Simulation summary

Task: estimate the LDA result for SbGaP2 (No. 160) (remark: doubtful: it includes the strain energy of another functional's geometry).
Answer: formation energy 0.08 eV per atom

Task: estimate the r2SCAN result for B2 YRh (No. 221).
Answer: formation energy -0.89 eV per atom
In experiments on it, the formation enthalpy is -152 kJ/mol.

Q: What does BLYP+D3(BJ) give for Mg2SiGeO6 (No. 146)?
A: The formation energy is -2.63 eV per atom.

Q: What does optB88-vdW give for TaRuCo2 (No. 123)?
A: The formation energy is -0.24 eV per atom.

Task: estimate the PBE result for NbMoN (P3m1) (remark: doubtful: it includes the strain energy of another functional's geometry).
Answer: formation energy -0.46 eV per atom

Q: What does r2SCAN give for ordered WGe0.5Si0.5 (No. 187)?
A: The formation energy is 0.10 eV per atom.

Q: What does r2SCAN give for W2MoC3 (P-6m2)?
A: The formation energy is -0.23 eV per atom.

Q: What does PET-MAD-S 1.6 (machine-learned potential) give for Ga3BP4 (No. 215)?
A: The formation energy is -0.38 eV per atom.

Q: What does r2SCAN give for Hf2TiSi3 (No. 164)?
A: The formation energy is -0.55 eV per atom.

Q: What does PBEsol give for TiNbCu2 (No. 187)?
A: The formation energy is 0.17 eV per atom.

Task: estimate the PBEsol result for VNb2N3 (No. 187).
Answer: formation energy -1.29 eV per atom

Q: What does LDA give for GaAl2N3 (No. 156)?
A: The formation energy is -1.44 eV per atom.

Task: estimate the LDA result for PdHg2 (No. 123).
Answer: formation energy -0.21 eV per atom

Task: estimate the PBEsol result for KNa3I4 (Pm-3m).
Answer: formation energy -1.45 eV per atom

Task: estimate the PBE result for LaRu2Si2 (I4/mmm) (remark: doubtful: it includes the strain energy of another functional's geometry).
Answer: formation energy -0.85 eV per atom

Q: What does r2SCAN give for HfTaC2 (No. 129)?
A: The formation energy is -0.95 eV per atom.

Q: What does LDA give for RbLiSe (P4/nmm)?
A: The formation energy is -1.26 eV per atom.

Q: What does MACE-MPA-0 (machine-learned potential) give for A15 V3Si?
A: The formation energy is -0.46 eV per atom.
As measured, it has a formation enthalpy of -163.3 kJ/mol (powder, 298.15 K, fluorine bomb combustion calorimetry).

Task: estimate the PBE result for ordered Ta0.5Nb0.5Al3 (No. 65).
Answer: formation energy -0.38 eV per atom

Q: What does PBEsol give for Cd4Te3Se (Cm)?
A: The formation energy is -0.41 eV per atom.

Q: What does SevenNet-l3i5 (machine-learned potential) give for Mg3S2 (No. 155)?
A: The formation energy is -0.68 eV per atom.

Q: What does MACE-MPA-0 (machine-learned potential) give for TaTiRu2 (No. 123)?
A: The formation energy is -0.56 eV per atom.

Q: What does r2SCAN give for CrB-type ScSi (Cmcm)?
A: The formation energy is -0.89 eV per atom.

Task: estimate the PBE result for Hf2CN (R-3m) (remark: doubtful: it includes the strain energy of another functional's geometry).
Answer: formation energy -1.42 eV per atom

Task: estimate the PET-OMat-S (machine-learned potential) result for L12-ordered Pt3Cu.
Answer: formation energy -0.11 eV per atom

Task: estimate the PBEsol result for B2 LuMg.
Answer: formation energy -0.02 eV per atom

Task: estimate the LDA result for Cu3VSe4 (No. 217) (remark: doubtful: it includes the strain energy of another functional's geometry).
Answer: formation energy 0.06 eV per atom

Task: estimate the LDA result for ordered AlP0.5Sb0.5 (No. 160).
Answer: formation energy -0.30 eV per atom

Task: estimate the PBEsol result for GaInBP3 (No. 156).
Answer: formation energy -0.02 eV per atom

Task: estimate the AM05 result for HfPdSi (No. 216).
Answer: formation energy -0.78 eV per atom

Q: What does r2SCAN give for TaNbMoC2 (No. 160)?
A: The formation energy is -0.53 eV per atom.

Task: estimate the LAK result for In2AlP2As (No. 119) (remark: doubtful: it includes the strain energy of another functional's geometry).
Answer: formation energy -0.51 eV per atom